formula, symmetry, case, theory, remark, result, experiment
rhombohedral Co1 Te2 Zn1, R3m, "(112̄0) surface plane, film thickness 6.2 Å", PBE, -, density of states N(E) averaged over approximately EF ± 0.2 eV 0.816 states/eV per atom; spin polarisation of the electronic states near the Fermi level -0.31 %; max. atomic spin moment ms 1.592 Bohr magnetons, -
ordered Mg₀.₂₅Cd₀.₇₅, -, "(111)-oriented slab, thickness ≈ 10 Å", PBE, -, density of states N(E) averaged over approximately EF ± 0.2 eV 0.447 states/eV per atom, -
L11 NiCu, R-3m, "(10-10) surface, 5.0 Å film", vdW-DF-C09, -, density of states N(E) averaged over approximately EF ± 0.2 eV 1.336 states/eV per atom, -
rhombohedral Ag2 Bi1 Li4 Pb1, R3m, "(112̄0) surface plane, film thickness 11.8 Å", PBE+D3(BJ), doubtful, density of states N(E) averaged over approximately EF ± 0.2 eV 0.259 states/eV per atom, -
hcp Al, -, "(112̄0) surface plane, film thickness 21.5 Å", rSCAN, -, density of states N(E) averaged over approximately EF ± 0.2 eV 0.423 states/eV per atom, -
beta-MoB2, R-3m, -, PBE+rVV10L, -, density of states N(E) averaged over approximately EF ± 0.2 eV 0.318 states/eV per atom, -
orthorhombic Si2 Ta1 Ti1, Immm, "(100) surface plane, film thickness 7.1 Å", PBE, doubtful, density of states N(E) averaged over approximately EF ± 0.2 eV 0.692 states/eV per atom, -
tetragonal Ge1 Si1 W1, I4mm, -, PBE, -, density of states N(E) averaged over approximately EF ± 0.2 eV 0.176 states/eV per atom; mean Fermi speed 4.772 10⁵ m/s; VRH shear modulus G 154.5 GPa; Young's modulus (Voigt–Reuss–Hill average) 366.2 GPa; elastic tensor component C11 357.7 GPa; elastic tensor component C12 123.0 GPa, -
orthorhombic Mo2 W1, Fmmm, "(001) surface plane, film thickness 20.0 Å", PBEsol, -, density of states N(E) averaged over approximately EF ± 0.2 eV 0.713 states/eV per atom, -
tetragonal N1 Ta1 V1, P4/nmm, "(100) surface plane, film thickness 4.6 Å", PBEsol, -, density of states N(E) averaged over approximately EF ± 0.2 eV 0.828 states/eV per atom, -
Zr2CN, R-3m, "(11-20) surface, 9.8 Å film", LDA, -, density of states N(E) averaged over approximately EF ± 0.2 eV 0.425 states/eV per atom, -
tetragonal Mn2 Sb1, P4/nmm, -, PBEsol, not the ground state, density of states N(E) averaged over approximately EF ± 0.2 eV 0.990 states/eV per atom; spin polarisation of the electronic states near the Fermi level 1.77 %; max. atomic spin moment ms 2.714 Bohr magnetons, "ordered moment = 3.87 μB (for Mn, the larger of two Mn sites' moments, by neutron diffraction)"
AuIn2, Fm-3m, "(110) surface, 6.9 Å film", PBEsol, doubtful, density of states N(E) averaged over approximately EF ± 0.2 eV 0.399 states/eV per atom, -
cubic As1 Ni1 Si1, F4̄3m, "(110) surface plane, film thickness 5.9 Å", revPBE, -, density of states N(E) averaged over approximately EF ± 0.2 eV 0.403 states/eV per atom, -
rhombohedral Fe2 O3, R3̄c, -, LDA, -, density of states N(E) averaged over approximately EF ± 0.2 eV 0.825 states/eV per atom; spin polarisation of the electronic states near the Fermi level -97.06 %; max. atomic spin moment ms 0.935 Bohr magnetons, "ordered moment = 5 μB (α, corundum, for Fe, approximate, neutron diffraction)"
hexagonal Al1 Nb1, P6̄m2, "(112̄0) surface plane, film thickness 10.3 Å", PBEsol, doubtful, density of states N(E) averaged over approximately EF ± 0.2 eV 0.795 states/eV per atom, -
trigonal C1 Ta1 Ti1, P3m1, "(112̄0) surface plane, film thickness 9.2 Å", PBEsol, -, density of states N(E) averaged over approximately EF ± 0.2 eV 0.773 states/eV per atom, -
tetragonal Ge1 Mo1 Si1, I4mm, "(110) surface plane, film thickness 11.6 Å", PBEsol, -, density of states N(E) averaged over approximately EF ± 0.2 eV 0.571 states/eV per atom, -
Heusler Ru₂FeSi, -, -, r²SCAN, -, density of states N(E) averaged over approximately EF ± 0.2 eV 0.467 states/eV per atom; mean Fermi speed 4.100 10⁵ m/s; spin polarisation of the electronic states near the Fermi level 72.82 %; max. atomic spin moment ms 3.205 Bohr magnetons, "ordered moment = 3.7 μB (Heusler, L21/B2, for Fe, 4.2 K)"
orthorhombic ordered Zr₀.₅Ti₀.₅Si, Pmn2₁, "(100) surface plane, film thickness 5.6 Å", optB88-vdW, -, density of states N(E) averaged over approximately EF ± 0.2 eV 0.539 states/eV per atom, -
bcc Fe, Im-3m, "(001) surface, 4.3 Å film", PBE, -, density of states N(E) averaged over approximately EF ± 0.2 eV 1.225 states/eV per atom; spin polarisation of the electronic states near the Fermi level -69.73 %; max. atomic spin moment ms 2.927 Bohr magnetons, -
AuInSn, R-3m, "(11-20) surface, 9.3 Å film", PBE, doubtful, density of states N(E) averaged over approximately EF ± 0.2 eV 0.321 states/eV per atom, -
Mn2GaB, Pmn21, -, PBEsol, -, density of states N(E) averaged over approximately EF ± 0.2 eV 0.616 states/eV per atom; spin polarisation of the electronic states near the Fermi level 8.35 %; max. atomic spin moment ms 2.130 Bohr magnetons, -
rhombohedral C1 N1 Nb1 Ti1, R3m, "(112̄0) surface plane, film thickness 6.2 Å", vdW-DF-C09, doubtful, density of states N(E) averaged over approximately EF ± 0.2 eV 0.471 states/eV per atom, -
rhombohedral C1 Hf2 N3 Zr2, R3m, "(112̄0) surface plane, film thickness 8.1 Å", r²SCAN, -, density of states N(E) averaged over approximately EF ± 0.2 eV 0.402 states/eV per atom, -
ordered Ta₀.₅Nb₀.₅C, -, "(101̄0)-oriented slab, t ≈ 8 Å, outermost C atoms replaced with Si", PBE, -, density of states N(E) averaged over approximately EF ± 0.2 eV 0.742 states/eV per atom, -
cubic Co1 Mn1 Ni2, F4̄3m, -, PBEsol, doubtful, density of states N(E) averaged over approximately EF ± 0.2 eV 1.474 states/eV per atom, -
tetragonal Pt2 Si2 Th1, P4/nmm, "(100) surface plane, film thickness 6.4 Å", r²SCAN, doubtful, density of states N(E) averaged over approximately EF ± 0.2 eV 0.537 states/eV per atom, -
Ni, -, "(0001) film, about 12 Å thick, with Au for the outermost Ni", r²SCAN, -, density of states N(E) averaged over approximately EF ± 0.2 eV 1.154 states/eV per atom; spin polarisation of the electronic states near the Fermi level -77.30 %; max. atomic spin moment ms 0.712 Bohr magnetons, -
monoclinic Ge1 Si1 Ti1, C2/c, -, PW91, -, density of states N(E) averaged over approximately EF ± 0.2 eV 0.360 states/eV per atom, -
monoclinic As1 In1 S4, P2/m, "2D sheet, 1L", PBE, -, density of states N(E) averaged over approximately EF ± 0.2 eV 0.347 states/eV per atom, -
fcc Ir, Fm-3m, "(001) surface, 17.3 Å film", PBE+rVV10L, -, density of states N(E) averaged over approximately EF ± 0.2 eV 0.949 states/eV per atom, -